1. ordered MgS0.6Se0.4 (010) surface (space group Cm), film 4.1 angstroms in thickness: PBE computed smallest direct gap 3.364 eV
2. ZnSiN2 (space group P3m1), (11-20) surface, 9.1 Å film: PBE computed smallest direct gap 1.097 eV
3. Mg2Si (space group Fm-3m): PBE computed smallest direct gap 1.899 eV [measured: smallest direct gap 2.1 eV (fluorite, Γ15 to Γ1 transition, from optical spectra)]
4. R-niobium pentoxide (100) surface, film 6.4 angstroms in thickness: HSE06@PBE computed smallest direct gap 4.920 eV [measured: bulk Nb2O5 (orthorhombic, Pbam): band gap 3.5 eV]
5. HfO2 (space group P42/nmc), (100) surface, 5.3 Å film: r2SCAN computed smallest direct gap 3.099 eV [measured: bulk HfO2 (phase not stated): smallest direct gap 5.9 eV]
6. MgZnTe2 (space group R3m), (11-20) surface, 6.6 Å film: PBE0@PBE computed smallest direct gap 3.473 eV
7. GeSb2STe3 (space group R3m): HSE06 (remark: doubtful: the gap is so narrow that the bands may be crossed or inverted) computed smallest direct gap 0.046 eV
8. AlBN2 (space group R3m): HSE06@PBE computed smallest direct gap 5.378 eV
9. wurtzite indium phosphide (11-20) surface, film 8.4 angstroms in thickness: HSE06@PBE computed smallest direct gap 2.122 eV [measured: InP (wurtzite, P63mc): band gap 1.49 eV (nanostructure, 10 K, transient Rayleigh scattering)]
10. Ir2SbAsS2 (space group P2_1): r2SCAN computed smallest direct gap 1.833 eV
11. silica, film with its surfaces parallel to the (001) planes, thickness of about 9 Å, with substitution of the outermost O by Se: r2SCAN computed smallest direct gap 2.918 eV
12. InGaAlAs3 (space group Imm2), (010) surface, 10.4 Å film: RPBE computed smallest direct gap 1.028 eV
13. antimony oxybromide (space group P4/nmm), 2D sheet, layer count 1: HSE06 computed smallest direct gap 3.687 eV
14. NaNCO (11-20) surface (space group R3m), film 8.6 angstroms in thickness: r2SCAN+rVV10 computed smallest direct gap 5.064 eV
15. zinc-blende AlP (space group F-43m): r2SCAN+rVV10 computed smallest direct gap 3.951 eV [measured: smallest direct gap 3.63 eV (zincblende, 4 K, optical)]
16. Mg2CdO3 (010) surface (space group Immm), film 4.4 angstroms in thickness: HSE06@PBE computed smallest direct gap 3.234 eV
17. rutile ZnF2 (space group P42/mnm), (001) surface, 6.3 Å film: PBE computed smallest direct gap 3.922 eV [measured: bulk ZnF2 (P42/mnm): band gap 7.0 eV]
18. WMo2S6 (space group Cm): PBE computed smallest direct gap 0.958 eV
19. HfSnO4 (101) surface (space group I4_1/amd), film 9.7 angstroms in thickness: PBE0@PBE computed smallest direct gap 4.370 eV
20. alpha-PbO2 (space group Pbcn), (100) surface, 10.1 Å film: PBEsol computed smallest direct gap 0.242 eV
21. copper(I) chloride (space group P4_2/ncm), 2D sheet, layer count 1: HSE06 computed smallest direct gap 4.098 eV [measured: bulk CuCl (zincblende, F-43m): band gap 3.4 eV]
22. ZnSn2O5 (001) surface (space group Cmcm), film 5.2 angstroms in thickness: PBE (remark: doubtful: the gap is so narrow that the bands may be crossed or inverted) computed smallest direct gap 0.110 eV
23. cesium tin(IV) iodide double perovskite: HSE06@PBE computed smallest direct gap 0.962 eV
24. ordered Ge0.25Si0.75 (11-20) surface (space group P3m1), 11.7 Å slab, dangling bonds saturated with H: PBEsol computed smallest direct gap 1.471 eV